Calculated properties

Crystal  Space group  Case  observed  Functional  Cell volume per atom [Å³ per atom]
PuB12  Fm-3m  -  -  SCAN+rVV10  7.9
SrCaTeO5  Cm  -  -  r2SCAN  15.8
rhombohedral Ga5Al2P3Sb4  R3m, rhombohedral  -  -  PET-OMat-S (machine-learned potential)  25.9
orthorhombic TlNbF8  Amm2, orthorhombic  -  -  WC  14.0
cubic Ge3P4  P-43m, cubic  -  -  B3LYP  21.5
orthorhombic C2N2S  Cmce, orthorhombic  -  C2N2S (Pbca): volume 18.88 Å³/atom (diffraction)  HSE06+D3  20.2
tetragonal ordered Sc0.8In0.2N  I4/m, tetragonal  -  -  r2SCAN  11.7
trigonal Pd2AuTe6  P-31m, trigonal  -  -  HISS+SOC  24.9
RbKNaAs  P63mc  -  -  PBEsol  33.5
tetragonal Mo4IrRhCo2  P4/mmm, tetragonal  -  -  HSEsol  13.2
N  C2/c  at 2 GPa  -  r²SCAN+D3(BJ)  15.7
monoclinic ordered WS0.75Se1.25  Pm, monoclinic  -0.8% biaxial strain in the (001) plane  -  PET-MAD-S 1.6+D3(BJ) (machine-learned potential)  19.4
trigonal ordered Ga0.875Al0.125Se0.625S0.375  P3m1, trigonal  -  -  HSE06+D3  24.0
A15 trivanadium silicide  Pm-3n, cubic  -  volume 13.24 Å³/atom (diffraction)  PET-OMat-S (machine-learned potential)  13.0
monoclinic C16F8I2  P21/c, monoclinic  at 8 GPa  C16F8I2 (P21/c) at ambient pressure: volume 15.33 Å³/atom (123 K, diffraction)  PET-MAD-S 1.6+D3(BJ) (machine-learned potential)  11.6
TiPdNi4  F-43m  -2.4% uniaxial strain along [001]  -  PET-OMat-S (machine-learned potential)  12.2